Calculated properties

r²SCAN+rVV10 run on Cs3Bi7Se12 in Cm finished: volume = 33.0 Å3/atom; vs lab value: volume 33.29 Å³/atom (293 K, diffraction)